Computed values

## orthorhombic LiGaSn [No. 69]
PET-OMat-S (machine-learned potential) results
minimum optical phonon frequency ω_min at the Γ point (imaginary modes negative): 58.05 cm⁻¹

## cubic SrLaAgCu [No. 216]
LDA results
atomic volume: 24.3 Å3/atom

## t-hafnium oxide, under 2.5 GPa pressure
r2SCAN results
remark: without LO-TO splitting
ω_max(Γ): 695 cm⁻¹
lab value: HfO2 (P21/c) at ambient pressure: highest zone-centre phonon = 773 cm⁻¹ (Raman scattering)

## orthorhombic Si3C [No. 44]
r2SCAN results
crystal density: 2.670 g cm⁻³
mean NN distance: 2.001 Å
a-axis lattice constant: 3.414 Å
unit cell dimension b: 11.51 Å
unit-cell edge length c: 6.093 Å
⟨dNN⟩ (Si site, 4-fold coordination): 2.214 Å

## tetragonal Zr2Nb2Cu [No. 139]
PBEsol results
K0: 135 GPa

## CaCu2Sn2 [C2/m]
r2SCAN results
crystal density: 6.361 g cm⁻³
mean NN distance: 2.668 Å
a-axis lattice constant: 10.92 Å
unit cell dimension b: 4.223 Å
unit-cell edge length c: 4.803 Å
β angle of the conventional unit cell: 107.5 °
lab value: a = 10.943, b = 4.222, c = 4.834 Å (diffraction, on the paper's own axes)

## rhombohedral Zn7S6Se [No. 160]
r2SCAN results
heat of formation: -0.97 eV per atom

## SnSe2 [R-3m], at 6 GPa
r2SCAN+rVV10 results
a-axis lattice constant: 3.739 Å
unit-cell edge length c: 17.38 Å
crystal density: 6.550 g cm⁻³
mean NN distance: 2.669 Å
min. Se–1NN distance: 2.669 Å
distance from Se to its farthest first-shell neighbor: 2.669 Å
lab value: SnSe2 (trigonal, P-3m1) at ambient pressure: density = 6.01 g/cm³